Relaxed structures from a DFT study of interstitial O in PbSe (Fm-3m)

They can include metastable forms and reference structures, such as a clean host or a free molecule. Learned potentials proposed many of the starting structures, and made any amorphous part.

A periodic cell (OPb64Se64), relaxed in r2SCAN+rVV10:
129
Lattice="-12.2813 0 12.2813 0 12.2813 12.2813 -12.2813 12.2813 0" pbc="T T T"
Pb -6.105 3.069 3.109
Se -3.039 3.069 3.097
Pb -9.201 6.139 3.066
Se -6.13 6.143 3.073
Pb -12.275 9.213 3.074
Se -9.204 9.21 3.059
Se -12.278 12.282 3.072
Pb -12.27 15.353 3.086
Se -9.199 6.132 6.145
Pb -6.134 6.141 6.139
Se -3.059 6.139 6.15
Pb -15.345 9.212 6.142
Se -12.28 9.21 6.14
Pb -9.205 9.209 6.122
Se -6.138 9.21 6.14
Pb -3.065 9.209 6.141
Se -15.346 12.282 6.141
Pb -12.278 12.296 6.14
Se -9.207 12.266 6.108
Pb -15.333 15.353 6.147
Se -6.13 3.07 6.171
Pb -12.268 6.148 6.152
Se -12.229 15.344 6.189
Pb -12.266 18.401 6.153
Se -9.579 15.299 8.842
Se -9.227 3.043 9.191
Pb -6.189 3.07 9.221
Pb -15.352 6.139 9.217
Se -12.274 6.133 9.221
Pb -9.222 6.135 9.197
Se -6.149 6.149 9.208
Pb -3.105 6.161 9.218
Se -15.359 9.21 9.214
Pb -12.296 9.21 9.213
Se -9.226 9.212 9.192
Pb -6.151 9.224 9.206
Se -3.081 9.215 9.214
Pb -0.016 9.206 9.214
Se -18.439 12.275 9.209
Pb -15.39 12.264 9.209
Se -12.309 12.268 9.21
Pb -9.256 12.266 9.161
Se -6.156 12.292 9.211
Pb -3.084 12.288 9.209
Se -15.471 15.352 9.224
Se -12.294 18.425 9.227
Pb -9.228 18.391 9.19
Pb -12.516 15.362 9.311
Pb -6.084 15.367 9.293
O -8.297 15.563 10.118
Pb -9.197 3.069 12.231
Pb -15.308 3.07 12.311
Se -12.248 3.072 12.288
Se -15.345 6.143 12.289
Pb -12.277 6.141 12.286
Se -9.209 6.148 12.27
Pb -6.141 6.141 12.279
Se -18.419 9.214 12.281
Pb -15.349 9.211 12.285
Se -12.278 9.21 12.281
Pb -9.211 9.224 12.267
Se -6.14 9.213 12.279
Se -21.49 12.274 12.26
Pb -18.422 12.283 12.276
Se -15.351 12.282 12.285
Pb -12.277 12.283 12.282
Se -9.206 12.292 12.262
Pb -6.146 12.284 12.271
Se -3.071 12.28 12.283
Pb -0.002 12.28 12.279
Se -18.426 15.351 12.274
Pb -15.358 15.353 12.313
Se -12.291 15.356 12.293
Pb -9.121 15.367 12.333
Se -15.346 18.423 12.29
Pb -12.278 18.427 12.296
Se -9.214 18.428 12.293
Pb -15.351 21.494 12.286
Se -12.28 21.49 12.28
Pb -9.21 21.479 12.272
Se -6.058 15.355 12.361
Se -21.475 15.353 15.23
Pb -9.199 6.16 15.316
Pb -18.414 9.21 15.349
Se -9.205 9.214 15.339
Pb -6.132 9.213 15.347
Pb -21.491 12.264 15.31
Se -18.416 12.281 15.348
Pb -9.208 12.289 15.334
Se -6.138 12.28 15.347
Pb -18.387 15.354 15.341
Pb -15.35 24.559 15.35
Pb -15.344 6.145 15.356
Se -12.269 6.139 15.36
Se -15.345 9.211 15.355
Pb -12.277 9.209 15.354
Pb -15.348 12.278 15.351
Se -12.276 12.282 15.354
Se -15.325 15.35 15.374
Pb -12.256 15.352 15.366
Se -9.169 15.358 15.408
Se -18.408 18.424 15.354
Pb -15.341 18.425 15.358
Se -12.271 18.42 15.365
Se -15.344 21.492 15.355
Pb -21.389 15.361 18.187
Se -12.279 9.205 18.422
Pb -9.205 9.206 18.403
Pb -18.417 12.282 18.421
Se -15.345 12.281 18.424
Pb -12.277 12.266 18.422
Se -9.209 12.277 18.417
Pb -6.14 12.28 18.416
Se -12.273 15.345 18.427
Pb -9.208 15.35 18.412
Se -18.405 15.357 18.408
Pb -15.333 15.352 18.441
Se -21.473 18.423 18.406
Pb -18.405 18.428 18.422
Se -15.337 18.42 18.43
Se -18.42 21.49 18.419
Se -12.283 12.277 21.491
Pb -9.225 12.272 21.475
Pb -12.287 15.35 21.491
Se -15.29 15.355 21.529
Se -18.406 18.429 21.485
Se -21.503 21.417 21.479
Pb -18.428 21.479 21.489
Pb -18.422 18.423 24.558

A periodic cell (OPb64Se64), relaxed in r2SCAN+rVV10 with forces of up to 0.19 eV/Å left:
129
Lattice="-12.2813 0 12.2813 0 12.2813 12.2813 -12.2813 12.2813 0" pbc="T T T"
Se -3.091 3.066 3.047
Se -9.247 9.204 3.04
Se -12.298 12.28 3.025
Pb -0.016 3.068 3.051
Se -6.17 6.136 3.059
Pb -3.089 6.13 3.069
Pb -6.173 9.205 3.077
Pb -9.222 12.274 3.061
Se -12.295 9.204 5.996
Se -6.158 3.067 6.127
Pb -3.088 3.067 6.123
Se -9.226 6.135 6.122
Pb -6.154 6.131 6.132
Se -3.091 6.14 6.13
Pb -0.012 6.138 6.143
Pb -9.209 9.203 6.116
Se -6.147 9.205 6.136
Se -15.369 12.281 6.112
Pb -12.297 12.29 6.099
Se -9.233 12.272 6.122
Pb -6.159 12.279 6.124
Se -12.298 15.344 6.116
Pb -9.224 15.342 6.131
Pb -12.224 9.178 8.969
Se -9.236 3.064 9.194
Pb -6.158 3.067 9.196
Pb -9.212 6.128 9.198
Se -6.15 6.14 9.196
Pb -3.079 6.137 9.201
Pb -15.346 6.168 9.216
Se -12.287 6.154 9.181
Se -15.356 9.23 9.21
Se -9.233 9.201 9.182
Pb -6.152 9.208 9.21
Se -3.097 9.222 9.186
Se -18.451 12.281 9.195
Pb -15.368 12.272 9.195
Se -12.312 12.299 9.163
Pb -9.237 12.273 9.21
Se -6.17 12.28 9.197
Se -9.235 15.346 9.195
Se -15.377 15.361 9.186
Pb -12.3 15.353 9.181
Pb -6.16 15.352 9.196
Se -12.3 18.441 9.193
Pb -9.221 18.418 9.211
Se -12.669 9.391 11.9
Pb -12.327 12.37 12.236
Se -12.314 15.422 12.25
Se -12.333 21.543 12.229
Pb -9.231 3.066 12.268
Se -12.301 3.164 12.262
Se -9.199 6.107 12.253
Pb -6.136 6.138 12.275
Se -15.384 6.153 12.28
Pb -12.24 6.193 12.324
Se -18.567 9.205 12.27
Pb -15.599 9.176 12.343
Pb -9.209 9.171 12.348
Se -6.144 9.204 12.29
Pb -3.103 9.222 12.255
Se -21.537 12.277 12.266
Pb -18.465 12.291 12.267
Se -15.399 12.299 12.25
Se -9.268 12.267 12.269
Pb -6.173 12.273 12.269
Se -3.109 12.301 12.253
Se -18.448 15.346 12.268
Pb -9.237 15.344 12.269
Se -6.17 15.344 12.267
Pb -15.381 15.353 12.263
Se -15.368 18.44 12.266
Pb -12.301 18.444 12.262
Se -9.239 18.416 12.262
Pb -6.174 18.401 12.272
Pb -9.28 21.491 12.274
O -11.468 8.671 13.089
Se -15.389 9.204 15.333
Se -18.443 12.274 15.331
Pb -15.356 12.272 15.324
Se -12.295 12.27 15.295
Pb -9.218 12.278 15.346
Se -6.157 12.278 15.333
Pb -3.083 12.278 15.33
Se -21.509 15.343 15.337
Pb -18.434 15.342 15.342
Se -15.369 15.348 15.33
Pb -12.297 15.344 15.326
Se -9.23 15.348 15.336
Pb -6.156 15.347 15.34
Se -18.44 18.414 15.345
Pb -15.355 18.418 15.341
Se -12.303 18.417 15.325
Pb -9.229 18.417 15.341
Se -15.35 21.49 15.324
Pb -12.293 21.492 15.286
Se -12.312 6.112 15.363
Pb -12.218 9.172 15.352
Se -9.169 9.201 15.398
Pb -21.493 18.408 15.356
Pb -18.397 21.487 15.355
Pb -15.356 9.208 18.41
Se -12.274 9.204 18.416
Se -15.367 12.28 18.393
Pb -12.295 12.273 18.389
Se -9.231 12.278 18.409
Pb -6.154 12.28 18.409
Se -18.438 15.35 18.409
Se -12.298 15.342 18.393
Pb -9.225 15.346 18.411
Pb -15.368 15.351 18.404
Se -21.506 18.415 18.409
Pb -18.428 18.412 18.42
Se -15.368 18.421 18.41
Pb -12.294 18.401 18.394
Pb -21.492 21.488 18.45
Se -18.427 21.487 18.419
Pb -15.367 21.489 18.414
Pb -12.308 9.223 21.46
Pb -15.374 12.297 21.469
Se -12.31 12.301 21.453
Pb -9.232 12.278 21.482
Se -15.374 15.364 21.47
Pb -12.299 15.37 21.466
Se -18.435 18.422 21.48
Se -21.522 21.49 21.499
Pb -18.433 21.489 21.479
Pb -12.315 12.299 24.529
Pb -15.378 15.369 24.545

A periodic cell (OPb27Se27), relaxed in HSE06:
55
Lattice="9.2109 0 -9.2109 0 9.2109 -9.2109 9.2109 9.2109 0" pbc="T T T"
O 13.043 11.774 -16.188
Se 9.166 9.204 -15.376
Pb 12.303 9.303 -15.403
Se 15.308 15.357 -15.39
Pb 18.409 15.368 -15.362
Se 11.939 12.553 -15
Se 9.198 6.145 -12.29
Pb 12.277 6.146 -12.287
Se 6.141 9.19 -12.306
Pb 9.216 9.202 -12.308
Se 9.2 12.288 -12.284
Se 15.326 12.259 -12.31
Pb 15.34 15.323 -12.325
Se 12.26 15.374 -12.278
Pb 12.282 18.407 -12.29
Se 12.29 9.199 -12.249
Pb 12.339 12.216 -12.065
Pb 6.174 9.158 -9.27
Pb 3.18 12.22 -9.285
Se 6.231 12.269 -9.302
Pb 9.236 12.267 -9.255
Pb 15.384 12.263 -9.267
Se 9.25 3.052 -9.196
Se 6.155 6.131 -9.245
Pb 9.236 6.114 -9.216
Se 12.3 6.13 -9.192
Pb 3.079 6.15 -9.203
Se 3.079 9.159 -9.233
Se 9.222 9.191 -9.226
Pb 12.298 9.177 -9.217
Se 15.362 9.2 -9.235
Se 9.217 15.342 -9.218
Se 12.321 12.273 -9.119
Pb 6.155 12.222 -6.301
Pb 8.995 3.026 -6.21
Se 6.03 3.077 -6.175
Pb 6.118 6.152 -6.165
Pb 12.276 6.313 -6.15
Se 6.141 9.174 -6.165
Pb 9.197 9.205 -6.159
Pb 15.341 9.187 -6.175
Pb 3.025 3.119 -6.117
Se 9.177 6.163 -6.142
Se 3.045 6.326 -6.14
Se 12.258 9.317 -6.13
Se 9.182 12.295 -6.132
Se 3.042 3.083 -3.087
Pb 6.158 3.053 -3.133
Se 6.128 6.133 -3.093
Pb 9.219 6.122 -3.096
Pb 6.153 9.188 -3.101
Se 9.208 9.21 -3.084
Pb 9.206 12.27 -3.099
Pb 6.165 6.141 -0.041
Pb 9.221 9.19 -0.03

A periodic cell (OPb27Se27, charge -2), relaxed in HSE06:
55
Lattice="9.2109 0 -9.2109 0 9.2109 -9.2109 9.2109 9.2109 0" pbc="T T T"
Se 12.101 12.095 -15.531
Se 15.527 15.554 -15.529
Se 9.217 9.207 -15.351
Pb 15.164 12.491 -15.158
Pb 12.484 15.136 -15.149
O 13.816 13.796 -13.816
Pb 12.472 12.49 -12.468
Pb 15.154 15.13 -12.479
Se 9.21 6.136 -12.278
Pb 12.253 6.18 -12.253
Se 6.126 9.194 -12.297
Pb 9.205 9.205 -12.29
Se 12.277 9.24 -12.279
Se 9.196 12.268 -12.285
Pb 6.179 12.237 -12.245
Se 15.531 12.091 -12.102
Se 12.103 15.553 -12.106
Pb 6.144 3.071 -9.159
Se 9.211 3.057 -9.211
Se 6.144 6.136 -9.212
Pb 9.211 6.136 -9.211
Se 12.274 6.138 -9.214
Se 3.073 9.207 -9.206
Pb 6.133 9.205 -9.218
Se 9.21 9.203 -9.213
Pb 12.288 9.207 -9.207
Se 15.348 9.205 -9.219
Se 6.139 12.267 -9.228
Pb 9.212 12.28 -9.209
Se 12.283 12.272 -9.195
Se 9.21 15.343 -9.214
Pb 9.21 18.414 -9.212
Pb 3.079 6.14 -9.15
Pb 6.172 6.179 -6.169
Pb 12.245 12.237 -6.176
Pb 6.135 0.071 -6.137
Se 6.127 3.109 -6.129
Pb 9.162 3.073 -6.141
Pb 0.062 6.137 -6.133
Se 3.091 6.115 -6.123
Se 9.209 6.137 -6.149
Pb 3.08 9.155 -6.132
Se 6.143 9.238 -6.145
Pb 9.216 9.208 -6.134
Se 12.297 9.198 -6.127
Se 9.229 12.271 -6.141
Pb 3.076 0.071 -3.075
Pb 0.052 3.073 -3.068
Se 3.086 3.11 -3.084
Se 6.117 6.115 -3.094
Pb 9.15 6.136 -3.077
Pb 6.128 9.151 -3.081
Se 9.204 9.205 -3.075
Pb 6.135 6.136 -0.06
Pb 3.071 3.07 -0.049

A periodic cell (OPb27Se27), relaxed in DD-RSH-CAM with forces of up to 0.19 eV/Å left:
55
Lattice="9.2109 0 -9.2109 0 9.2109 -9.2109 9.2109 9.2109 0" pbc="T T T"
O 13.046 11.784 -16.19
Se 9.167 9.199 -15.378
Pb 12.299 9.312 -15.4
Se 15.311 15.357 -15.392
Pb 18.407 15.367 -15.361
Se 11.956 12.543 -15.019
Se 9.199 6.146 -12.289
Pb 12.276 6.144 -12.284
Se 6.139 9.188 -12.305
Pb 9.213 9.203 -12.308
Se 12.291 9.194 -12.252
Se 9.2 12.286 -12.286
Se 15.326 12.258 -12.312
Pb 15.341 15.325 -12.326
Se 12.26 15.373 -12.28
Pb 12.282 18.409 -12.288
Pb 12.336 12.221 -12.077
Pb 6.17 9.161 -9.269
Pb 3.183 12.217 -9.274
Se 6.231 12.269 -9.304
Pb 9.239 12.267 -9.253
Pb 15.384 12.265 -9.263
Se 9.25 3.052 -9.198
Pb 3.079 6.15 -9.203
Se 6.157 6.132 -9.245
Pb 9.237 6.112 -9.218
Se 12.302 6.129 -9.194
Se 3.081 9.159 -9.231
Se 9.22 9.189 -9.225
Pb 12.295 9.177 -9.214
Se 15.363 9.2 -9.236
Se 9.217 15.343 -9.218
Se 12.321 12.274 -9.118
Pb 6.147 12.221 -6.299
Pb 9.003 3.027 -6.208
Se 6.028 3.077 -6.176
Pb 6.116 6.15 -6.164
Pb 12.276 6.307 -6.152
Se 6.139 9.172 -6.168
Pb 9.197 9.205 -6.158
Pb 15.338 9.189 -6.171
Pb 3.026 3.123 -6.117
Se 9.179 6.16 -6.142
Se 3.045 6.335 -6.138
Se 12.258 9.321 -6.128
Se 9.172 12.291 -6.132
Se 3.043 3.08 -3.077
Pb 6.156 3.053 -3.133
Se 6.127 6.132 -3.092
Pb 9.216 6.123 -3.096
Pb 6.154 9.189 -3.103
Se 9.211 9.207 -3.085
Pb 9.204 12.27 -3.093
Pb 6.162 6.14 -0.041
Pb 9.224 9.192 -0.031

A periodic cell (OPb27Se27, charge -2), relaxed in DD-RSH-CAM:
55
Lattice="9.2109 0 -9.2109 0 9.2109 -9.2109 9.2109 9.2109 0" pbc="T T T"
Se 12.101 12.093 -15.531
Se 15.527 15.557 -15.529
Se 9.217 9.207 -15.351
Pb 15.157 12.498 -15.151
Pb 12.493 15.129 -15.14
O 13.816 13.794 -13.816
Pb 12.479 12.498 -12.475
Pb 15.144 15.122 -12.488
Se 9.2 6.137 -12.277
Pb 12.252 6.182 -12.252
Se 6.126 9.185 -12.298
Pb 9.205 9.205 -12.289
Se 12.277 9.25 -12.279
Se 9.204 12.266 -12.285
Pb 6.181 12.236 -12.243
Se 15.531 12.09 -12.101
Se 12.103 15.556 -12.106
Pb 6.144 3.071 -9.16
Se 9.211 3.056 -9.211
Pb 3.079 6.139 -9.151
Se 6.145 6.137 -9.222
Pb 9.211 6.136 -9.211
Se 12.272 6.138 -9.204
Se 3.073 9.208 -9.205
Pb 6.134 9.205 -9.218
Se 9.21 9.203 -9.213
Pb 12.287 9.207 -9.206
Se 15.348 9.206 -9.219
Se 6.138 12.266 -9.22
Pb 9.212 12.28 -9.209
Se 12.284 12.271 -9.203
Se 9.21 15.343 -9.214
Pb 9.21 18.414 -9.212
Se 9.218 6.138 -6.15
Pb 6.173 6.181 -6.17
Pb 12.244 12.235 -6.178
Pb 6.136 0.071 -6.138
Se 6.127 3.109 -6.128
Pb 9.163 3.073 -6.141
Pb 0.061 6.137 -6.133
Se 3.091 6.115 -6.123
Pb 3.08 9.155 -6.132
Se 6.144 9.248 -6.146
Pb 9.216 9.208 -6.135
Se 12.297 9.19 -6.127
Se 9.221 12.27 -6.141
Pb 3.076 0.071 -3.074
Pb 0.052 3.073 -3.068
Se 3.086 3.11 -3.085
Se 6.117 6.114 -3.095
Pb 9.151 6.135 -3.077
Pb 6.128 9.151 -3.081
Se 9.204 9.205 -3.075
Pb 6.134 6.136 -0.06
Pb 3.071 3.07 -0.048
